Simulation summary

At the DFT (PBEsol) level, GeBiSbSe₄ [I4̄m2] (at a pressure of 2 GPa) shows a V/N of 25.2 A^3/atom.
At the PET-MAD-S 1.6 (machine-learned potential) level, cubic perovskite SrNbO₃ (+0.5% isotropic strain within the (001) plane) shows an E(ε) − E(0) of 0.815 meV atom⁻¹ and a mean in-plane stress σ_∥ (positive = tensile) of 1.962 GPa.
At the DFT (PBEsol) level, HfNi4Sn [F-43m] (+1% biaxial strain in the (001) plane) shows a V/N of 13.3 A^3/atom.
According to DFT (PBEsol), Cu2AuSb [F-43m] has a V/N of 16.3 A^3/atom.
According to GFN1-xTB (tight binding), ordered Ge₀.₆₂₅Si₀.₃₇₅ [P3m1] has a softest optical mode frequency at q = 0 (negative if unstable) of 47.37 1/cm.
At the PBE0@PBE level, MgHgZnTe₃ [P3m1] shows a calculated minimum vertical band gap of 1.732 eV.
At the hybrid DFT (HSE06) level, InGaP2 [P-4m2] (on the lattice of InGaAs2) shows a calculated E_gap of 0.92 eV. Measurements on InGaP2 (phase not stated) find a band gap of 1.83 eV (p-type layer in tandem cell).
According to DFT (LDA), CdI2-type tin diselenide has a V/N of 24.6 A^3/atom. When it is measured, the volume is 25.64 Å³/atom (diffraction).
According to DFT (PBE), NiAl2B6 [R-3m] has a density of states within about 0.2 eV of the Fermi energy of 0.301 states/eV per atom.
At the DFT (PBE) level, Ga3AlN4 [P3m1] (-0.75% uniaxial strain along [0001]) shows a unit cell dimension a of 3.200 Å, a lattice parameter c of 10.31 Å, a ρ_calc of 5.308 g/cm³, an average nearest-neighbor distance ⟨d_NN⟩ of 1.939 Å, a minimum first-shell distance around Ga of 1.955 Å and a longest Ga–neighbour distance in the first coordination sphere of 1.975 Å.
According to PBE+U, Na₃MnNi₂O₆ [C2/m] has a V/N of 10.4 A^3/atom.
According to non-SCC DFTB (tight binding), high quartz (silica) (+1% isotropic strain within the (0001) plane) has an E(ε) − E(0) of 1.123 meV atom⁻¹ and a mean in-plane stress σ_∥ (positive = tensile) of 1.382 GPa.
According to DFT (PBEsol), K2OsBr6 [Fm-3m] (+2% uniaxial strain along [001], other dimensions held) has a net magnetization of 0.22 Bohr magnetons per atom.
According to DFT (PBE), Pt₂Ni₂Ga₃Al₃ [Pm] (+3% equibiaxial strain in (001), other strain components zero) has a density of states within about 0.2 eV of the Fermi energy of 0.239 states/eV per atom, an E(ε) − E(0) of 25.28 meV atom⁻¹ and a mean in-plane stress σ_∥ (positive = tensile) of 8.132 GPa.
At the GFN1-xTB (tight binding) level, Ge₂Si [P3m1] shows a calculated minimum vertical band gap of 0.299 eV.
At the DFT (PBEsol) level, VNb₂N₃ [P3̄m1] (remark: doubtful: it includes the strain energy of another functional's geometry) shows an E_f of -1.16 eV atom⁻¹.